Simulation summary

| formula | symmetry | case | theory | remark | result | measured |
|---|---|---|---|---|---|---|
| PdSiAs | F-43m | - | MACE-MPA-0 (machine-learned potential) | - | elastic constant C11 117.7 GPa; elastic constant C12 89.05 GPa; elastic constant C44 -4.17 GPa | - |
| MnZnPI | P3m1 | - | PET-OMat-S (machine-learned potential) | not the ground state | elastic constant C11 37.87 GPa; elastic constant C12 54.57 GPa; elastic constant C13 -10.10 GPa; elastic constant C33 39.20 GPa; elastic constant C44 -3.03 GPa | - |
| TiGe | F-43m | - | GGA-PBE | doubtful: the cell is unstable against strain in DFT | elastic constant C11 51.97 GPa; elastic constant C12 64.96 GPa; elastic constant C44 -11.58 GPa | - |
| Ni | - | - | GGA-PBEsol | doubtful | elastic constant C11 320.8 GPa | C11 = 261.4 GPa (single crystal, 4 K, 10 MHz pulse-echo) |
| Sr3Ga | Fm-3m | - | SevenNet-l3i5 (machine-learned potential) | - | elastic constant C11 15.58 GPa; elastic constant C12 16.32 GPa; elastic constant C44 2.41 GPa | - |
| NbMoCN | P3m1 | - | SevenNet-l3i5 (machine-learned potential) | - | elastic constant C11 402.9 GPa; elastic constant C12 251.9 GPa; elastic constant C13 259.6 GPa; elastic constant C33 562.6 GPa; elastic constant C44 -131.7 GPa | - |
| SrZrSe3 | P63/mmc | - | PET-OMAD-S (machine-learned potential) | - | elastic constant C11 66.77 GPa; elastic constant C12 44.09 GPa; elastic constant C13 19.43 GPa; elastic constant C33 77.00 GPa; elastic constant C44 -28.97 GPa | - |
| TaSTe | F-43m | lattice fixed to that of ReSTe | GGA-PBEsol | - | elastic constant C11 38.24 GPa; elastic constant C12 111.6 GPa; elastic constant C44 -20.81 GPa | - |
| KNbSe3 | R3m | - | MACE-MPA-0+D3(BJ) (machine-learned potential) | - | elastic constant C11 52.37 GPa; elastic constant C12 38.27 GPa; elastic constant C13 28.74 GPa; elastic constant C33 53.11 GPa; elastic constant C44 0.02 GPa | - |
| InYO3 | P3m1 | - | MACE-MPA-0+D3(BJ) (machine-learned potential) | doubtful: the cell is unstable against strain in DFT | elastic constant C11 218.3 GPa; elastic constant C12 169.4 GPa; elastic constant C13 113.0 GPa; elastic constant C33 189.3 GPa; elastic constant C44 64.53 GPa | - |
| Hf3Ge3N8 | R3 | - | GGA-PBEsol | doubtful: the cell is unstable against strain in DFT | elastic constant C11 96.33 GPa; elastic constant C12 176.2 GPa; elastic constant C13 133.1 GPa; elastic constant C33 242.6 GPa; elastic constant C44 21.84 GPa | - |
| AlNb | P4/mmm | - | PET-OMat-S (machine-learned potential) | - | elastic constant C11 300.9 GPa; elastic constant C12 42.61 GPa; elastic constant C13 106.1 GPa; elastic constant C33 192.2 GPa; elastic constant C44 88.80 GPa | - |
| ZrSiC2 | P3m1 | - | SevenNet-l3i5 (machine-learned potential) | - | elastic constant C11 236.0 GPa; elastic constant C12 91.10 GPa; elastic constant C13 86.13 GPa; elastic constant C33 297.2 GPa; elastic constant C44 -56.86 GPa | - |
| Na2O | Pn-3m | lattice fixed to that of Ag2O | GGA-PBEsol | - | elastic constant C11 48.93 GPa; elastic constant C12 70.50 GPa; elastic constant C44 6.80 GPa | - |
| AgCu7O4 | R-3m | - | WC | - | elastic constant C11 175.7 GPa; elastic constant C12 171.6 GPa; elastic constant C13 109.6 GPa; elastic constant C33 108.6 GPa; elastic constant C44 3.82 GPa | - |
| TaCo2Al | P4/mmm | - | EAM (force field) | doubtful: it relaxed to a cell whose proportions differ from the given one's by over 8% | elastic constant C11 200.4 GPa; elastic constant C12 23.79 GPa; elastic constant C13 115.5 GPa; elastic constant C33 231.3 GPa; elastic constant C44 57.50 GPa | - |